Experiment gives Si2 Th3 (P4/mbm) a volume of 25.50 Å³/atom (diffraction). Within PBEsol, Si2 Th3 (P4/mbm) is found to have a V/N of 24.7 Å^3/atom.
Experimentally, KF (Fm-3m) has a volume of 19.11 Å³/atom (diffraction). Within LDA, KF (Fm-3m) is found to have a V/N of 17.2 Å^3/atom.